First-principles data

AlSiTe [R-3m] | HSE06 | calculated minimum vertical gap between the valence and conduction bands: 2.17 eV | ρ: 3.52 g cm⁻³ | formation energy with respect to competing phases: 7 meV atom⁻¹
Y4Ti3SnO14 [R-3m] | HSE06 | calculated minimum vertical gap between the valence and conduction bands: 4.86 eV | calculated band-gap energy (incl. SOC): 4.82 eV | ρ: 5.36 g cm⁻³ | formation energy with respect to competing phases: 6 meV atom⁻¹
MgHgO2 [R-3m] | HSE06 | calculated minimum vertical gap between the valence and conduction bands: 3.76 eV | calculated band-gap energy (incl. SOC): 3.18 eV | ρ: 7.95 g cm⁻³ | formation energy with respect to competing phases: 16 meV atom⁻¹
LaY3S6 [R-3] | r2SCAN+rVV10 | calculated minimum vertical gap between the valence and conduction bands: 2.87 eV
Sr2La2O5 [C2/m] | HSE06 | calculated minimum vertical gap between the valence and conduction bands: 4.97 eV
RbAgHfTe3 [P2_1/m] | HSE06 | calculated minimum vertical gap between the valence and conduction bands: 0.85 eV
LuOF [P2_1/c] | r2SCAN | calculated minimum vertical gap between the valence and conduction bands: 5.29 eV
LiErS2 [R-3m] | HSE06 (remark: 4f levels left out) | calculated minimum vertical gap between the valence and conduction bands: 4.08 eV
SrLa2O4 [Cmce] | HSE06 | calculated minimum vertical gap between the valence and conduction bands: 4.34 eV | calculated band-gap energy (incl. SOC): 4.17 eV | ρ: 5.39 g cm⁻³ | formation energy with respect to competing phases: 197 meV atom⁻¹
Tl2TiO3 [Pnma] | HSE06 | calculated minimum vertical gap between the valence and conduction bands: 2.86 eV
PbSc2Te4 [C2/m] | HSE06 | calculated minimum vertical gap between the valence and conduction bands: 1.31 eV
Zn3SeS2 [Cc] | r2SCANh | calculated minimum vertical gap between the valence and conduction bands: 3.01 eV | calculated band-gap energy (incl. SOC): 2.96 eV | ρ: 4.56 g cm⁻³ | formation energy with respect to competing phases: 6 meV atom⁻¹
aphthitalite (K1.5Na0.5SO4) | HSE06 | calculated minimum vertical gap between the valence and conduction bands: 7.73 eV
Pb3O4 [Pbam] | HSE06 | calculated minimum vertical gap between the valence and conduction bands: 2.65 eV | ρ: 9.31 g cm⁻³ | formation energy with respect to competing phases: 54 meV atom⁻¹; vs observed: Pb3O4 (minium, P42/mbc): density = 8.926 g/cm³ (298 K, X-ray density)
beta-MgMoO4 [C2/m] | HSE06 | calculated minimum vertical gap between the valence and conduction bands: 5.21 eV; vs observed: band gap = 4.97 eV (single crystal, optical absorption edge)
Ti2SiO6 [P-31m] | B3LYP | calculated minimum vertical gap between the valence and conduction bands: 3.95 eV | ρ: 4.36 g cm⁻³ | formation energy with respect to competing phases: 350 meV atom⁻¹
monoclinic SrAl2O4, spin polarization neglected | r2SCAN+rVV10 | calculated minimum vertical gap between the valence and conduction bands: 4.96 eV; vs observed: SrAl2O4 (P21): band gap = 6.5 eV
ordered Mg0.5Cd0.5Se0.5S0.5 [Pca2_1] | r2SCAN | calculated minimum vertical gap between the valence and conduction bands: 2.36 eV
SrRu2O6 [P-31m] | HSE06 | calculated minimum vertical gap between the valence and conduction bands: 2.48 eV; vs observed: band gap = 0.4 eV (single crystal, 10 K, Ru L3 RIXS)
Na5WO4N [Cmc21] | HSE06 | calculated minimum vertical gap between the valence and conduction bands: 4.82 eV
AgGaSeS [Cc] | HSE06 | calculated minimum vertical gap between the valence and conduction bands: 1.80 eV; vs observed: AgGaSeS (alloy, I-42d): band gap = 2.33 eV (nanostructure, UV-vis absorption edge extrapolation)
SrSnO2 [Pmmn] | HSE06 | calculated minimum vertical gap between the valence and conduction bands: 1.89 eV | calculated band-gap energy (incl. SOC): 1.79 eV
BaCu2SnSe4 [Ama2] | r2SCAN | calculated minimum vertical gap between the valence and conduction bands: 0.82 eV; vs observed: band gap = 1.72 eV (powder)
Fe5SiO8 [R3m] | r2SCAN+U | calculated minimum vertical gap between the valence and conduction bands: 0.93 eV